First-principles data

compound	space group	case	theory	remark	result	observed
intermetallic AgCu	Pm-3m	in the PdCu lattice	vdW-DF3-opt2	doubtful	Fermi velocity averaged over the Fermi surface 11.09 10⁵ m/s	-
C2 Si1 Ti1	R3m	at 3 GPa	PBEsol on HSE06 bands + spin-orbit coupling	doubtful	orientation-averaged electron mobility at 300 K 76.13 cm2/V·s; electron mobility in the ab plane at 300 K 80.19 cm2/V·s; electron mobility along the c axis at 300 K 67.99 cm2/V·s	-
copper sulfide Cu3S	Cmcm	-	PBEsol	-	theoretical density 7.270 g/cm3; nearest-neighbor distance averaged over all atoms 2.265 angstrom; cell length a 6.911 angstrom; lattice parameter b 5.477 angstrom; unit-cell parameter c 5.376 angstrom; mean distance d_avg of the 2 nearest atoms from the Cu site 2.288 angstrom	-
C5 Pb1 Si4	I-4	-	HLE17	doubtful	electron effective mass 0.38 m_0	-
intermetallic NbNi2	P6/mmm	at 12 GPa	WC	-	density of electronic states g(E) within roughly 0.2 eV on either side of the Fermi level 1.288 states/eV per atom; Fermi velocity averaged over the Fermi surface 3.321 10⁵ m/s	-
intermetallic Ta2Mo3Ni	R-3m	-	HSE06	-	calculated band gap 0.00 eV	-
intermetallic ZrPd2Hg	Fmmm	-	PBEsol	-	average volume per atom 17.0 Å3/atom	-
lithium barium phosphide Li2BaP2	I4/mmm	-	vdW-DF-C09	-	average volume per atom 19.6 Å3/atom	-
Br4 Cl1 I1 Lu2	P1	-	rev-vdW-DF2	-	average volume per atom 34.0 Å3/atom	-
LiScPtSn	F-43m	-	vdW-DF	-	electron effective mass 1.58 m_0	-
Hf4ZnN2S	P-6m2	-	PBEsol	-	density of electronic states g(E) within roughly 0.2 eV on either side of the Fermi level 0.284 states/eV per atom; shear modulus (VRH average) 103.9 GPa; VRH Young's modulus 260.2 GPa; elastic modulus C11 302.8 GPa; elastic modulus C12 121.3 GPa; elastic modulus C13 111.9 GPa	-
I1 Pb2 Sb1	R-3m	-	r²SCAN	-	shear modulus (VRH average) 17.79 GPa; VRH Young's modulus 45.22 GPa; elastic modulus C11 59.69 GPa; elastic modulus C12 18.84 GPa; elastic modulus C13 23.46 GPa; elastic modulus C33 46.06 GPa	-
intermetallic Nb2GaAl3	R-3m	-	PBEsol	-	average volume per atom 15.4 Å3/atom	-
Heusler TiCu2Al	-	-0.8% (001) biaxial strain	HISS	-	calculated band gap 0.00 eV	-
ScAgZn2	F-43m	-	r²SCAN	-	electron-phonon resistivity at 300 K 21.9 uOhm cm	-
ThO2	Fm-3m	at 6 GPa	r²SCAN	without LO-TO splitting	highest-frequency Γ mode without LO–TO splitting 470 cm^-1	ThO2 (Fm-3m) at ambient pressure: highest zone-centre phonon = 465.7 cm⁻¹ (Raman)
intermetallic Ti5In	P-62m	+1% (0001) biaxial strain	LDA	-	density of electronic states g(E) within roughly 0.2 eV on either side of the Fermi level 1.003 states/eV per atom	-
Ga2 Se2 Te1	I41md	+1% [001] uniaxial strain	r²SCAN	-	average lateral strain -0.157 %	-
intermetallic MgYScIn	F-43m	-	r²SCAN	-	E_form -0.39 eV per atom	-
intermetallic MnIr3	P2/m	-	HSE06	-	average volume per atom 14.1 Å3/atom	-
intermetallic Sr2YLaIr	P4/mmm	-	AM05	-	average volume per atom 37.6 Å3/atom	-
Al4 As1 Ga1 Sb4	R3m	-3% (0001) biaxial strain	PET-MAD-S 1.6 (machine-learned potential)	-	frequency of the lowest Γ-point optical mode (negative values denote imaginary frequencies) 38.60 cm^-1	-
magnesium yttrium oxide MgY3O	Pm-3m	-	r²SCAN	-	average volume per atom 22.6 Å3/atom	-
Bi1 Cs2 F5 O1	I4mm	-	r²SCAN	-	frequency of the lowest Γ-point optical mode (negative values denote imaginary frequencies) 40.55 cm^-1	-
indium gallium aluminum phosphide InGaAl4P6	P3m1	-3% (0001) biaxial strain	revPBE0	-	calculated band gap 2.08 eV	-
Ag2 Cl3 Hg1 I1	P1	-	PBEsol+D3	-	calculated smallest valence-to-conduction band gap at the same k-point 1.308 eV	-
As2 Ga3 In3 P2 Sb2	Cm	-	HSE12	-	calculated band gap 0.87 eV	-
In2Ga2SSe3	Pm	-3% biaxial strain in the (001) plane	r2SCAN+D3(BJ)	-	cell length a 6.464 angstrom; lattice parameter b 3.704 angstrom; unit-cell parameter c 8.651 angstrom; theoretical density 5.278 g/cm3; nearest-neighbor distance averaged over all atoms 2.430 angstrom; shortest S nearest-neighbour distance 2.333 angstrom	-
C2 Mo1 Si2 Ta3	P3m1	-	r2SCAN+SOC	-	density of electronic states g(E) within roughly 0.2 eV on either side of the Fermi level 0.305 states/eV per atom	-
intermetallic Ba4MgCd	P4/mmm	-	HISS	-	average volume per atom 49.8 Å3/atom	-
Pb4 Se3 Te1	R-3m	-	r²SCAN	-	frequency of the lowest Γ-point optical mode (negative values denote imaginary frequencies) 21.52 cm^-1	-
silver copper scandium selenide AgCuSc2Se4	I-42m	+0.75% [001] uniaxial strain	r²SCAN	without LO-TO splitting	highest-frequency Γ mode without LO–TO splitting 274 cm^-1	-